1. HfGeO4 (space group P2_1/m): GGA-PBE electron effective mass 0.47 m_0
2. CoFe4 (space group Fmmm): r²SCAN+rVV10 average DOS within approximately ±0.2 eV of the Fermi level 0.445 states/eV per atom, spin polarisation of the electronic states near the Fermi level -43.86 %, maximum site-projected spin moment 2.653 Bohr magnetons
3. ordered W0.8Mo0.2N (space group P-6m2): MACE-MPA-0 (machine-learned potential) C44 189.7 GPa, isotropic Poisson ratio (VRH) 0.307, v_L (polycrystal) 7.065 km s⁻¹, polycrystalline shear wave velocity 3.729 km s⁻¹, Debye temperature from elastic constants 578.8 K
4. ordered Mg0.5Zn0.5O (space group Cm), biaxially strained by -3% in the (001) plane: GGA-PBEsol strain energy E_s 14.63 meV per atom, direction-averaged in-plane stress σ_ip (positive for tension) -6.632 GPa
5. Al4NP3 (space group R3m), on the lattice of Ga4NP3: PET-MAD-S 1.6 (machine-learned potential) G_Hill 50.58 GPa, Young's modulus E in the Hill approximation 128.9 GPa, C11 155.5 GPa, C12 68.56 GPa, C13 47.93 GPa, C33 220.2 GPa
6. Bi2RuFeO6 (space group C2/m), at 4.5 GPa: AM05 average DOS within approximately ±0.2 eV of the Fermi level 0.644 states/eV per atom, spin polarisation of the electronic states near the Fermi level -27.67 %, maximum site-projected spin moment 2.810 Bohr magnetons
7. Bi2O3 (space group R-3c), keeping the Tl2O3 lattice: GGA-PBE (remark: without LO-TO splitting) highest-frequency Γ mode without LO–TO splitting 541 cm-1
8. Mn2NiCuSb2 (space group R3m): SCAN average DOS within approximately ±0.2 eV of the Fermi level 0.189 states/eV per atom, spin polarisation of the electronic states near the Fermi level 77.89 %, maximum site-projected spin moment 4.174 Bohr magnetons
9. ordered Sn0.5Ge0.5O, atomically thin sheet, uniaxial strain of +1.2% parallel to the shortest primitive vector: HSEsol conduction band minimum below the vacuum level 2.33 eV
10. ordered PtS0.75Se0.75Te0.5 (space group Pm), [010] axis strained uniaxially by -1.6%: GGA-PBEsol computed bandgap 0.00 eV
11. thortveitite-type Cd2As2O7 (space group C2/m), -2.4% uniaxial strain along [001]: GGA-PBEsol strain energy E_s 1.682 meV per atom, σ_uniaxial (tensile > 0) -1.487 GPa
12. TaWCo3Cu (space group R3m): EAM (force field) atomic volume 13.0 Å³/atom
13. ordered MoS0.25Se1.75 (space group P3m1), biaxially strained by +1.6% in the (0001) plane: optB88-vdW electron effective mass 0.70 m_0
14. marcasite-type RuSb2 (space group Pnnm), +0.75% biaxial strain in the (100) plane: PET-OMat-S (machine-learned potential) strain energy E_s 1.214 meV per atom, direction-averaged in-plane stress σ_ip (positive for tension) 1.205 GPa
15. ordered Si0.5Ge0.5 (space group Pmma): DFT-LDA (remark: doubtful: it includes the strain energy of another functional's geometry) heat of formation 0.01 eV/atom
16. 1T-HfSe2 (space group P-3m1), -1.5% biaxial strain in the (0001) plane: rev-vdW-DF2 (remark: without LO-TO splitting) highest-frequency Γ mode without LO–TO splitting 222 cm-1
17. YPtBi (space group F-43m): DFT-LDA (remark: without LO-TO splitting) highest-frequency Γ mode without LO–TO splitting 169 cm-1
18. ZrSSe, atomically thin sheet, keeping the SnSSe lattice: PET-OMAD-S (machine-learned potential) (remark: without LO-TO splitting) highest-frequency Γ mode without LO–TO splitting 312 cm-1
19. ordered Ge0.5Si2Sn0.5C2 (space group Imm2): GGA-PBE average DOS within approximately ±0.2 eV of the Fermi level 0.096 states/eV per atom
20. GaAs (space group P6_3/mmc): DFT-LDA average v_F 3.754 10⁵ m/s
21. In3AlN4 (space group Cm), +1.5% biaxial strain in the (001) plane: TPSS (remark: doubtful: the gap is so narrow that the bands may be inverted) hole conductivity effective mass (directional harmonic mean) 0.126 m_0
22. AuBiTe2 (space group P3m1): GGA-PBEsol lattice parameter a 4.581 Å, c-axis length 7.805 Å, density 7.739 g cm⁻³, mean nearest-neighbour distance 2.802 Å
23. La-123 (Ba2LaCu3O7), biaxially strained by -1.5% in the (001) plane: r²SCAN atomic volume 13.5 Å³/atom
24. ScSbSe2Te (space group R3m): PET-OMat-S+D3(BJ) (machine-learned potential) C44 25.02 GPa, isotropic Poisson ratio (VRH) 0.265
25. Ni2AlSb (space group P4mm), biaxially strained by +3% in the (100) plane: MACE-MPA-0 (machine-learned potential) strain energy E_s 5.319 meV per atom, direction-averaged in-plane stress σ_ip (positive for tension) 1.782 GPa
26. Ga2AlAs3 (space group P3m1), biaxially strained by +0.8% in the (0001) plane: PET-OMAD-S+D3(BJ) (machine-learned potential) (remark: without LO-TO splitting) highest-frequency Γ mode without LO–TO splitting 367 cm-1
27. hcp Cu, [11-20] axis strained uniaxially by +3%: GFN1-xTB (tight binding) atomic volume 14.1 Å³/atom [measured: unstrained Cu (Fm-3m): volume = 11.49 Å³/atom (180 K, diffraction)]
28. LiAlO2 (space group P4_12_12): PBE0@PBE computed minimum direct band gap 7.205 eV
29. TiSnSe2Te2, sheet, on the lattice of HfSnSe2Te2: rev-vdW-DF2 (remark: doubtful) workfunction 5.28 eV
30. rhombohedral GeTe, +2.25% biaxial strain parallel to (0001), zero out-of-plane strain: DFT-LDA lowest optical-branch frequency at the BZ center (negative for an imaginary mode) 54.30 cm-1
31. ordered PbHf0.5Ti0.5O3 (space group Pmm2), biaxially strained by -0.5% in the (100) plane: SevenNet-0+D3(BJ) (machine-learned potential) strain energy E_s 0.472 meV per atom, direction-averaged in-plane stress σ_ip (positive for tension) -1.133 GPa
32. SrMg2SnH8 (space group P-3m1): GGA-PBE heat of formation 0.07 eV/atom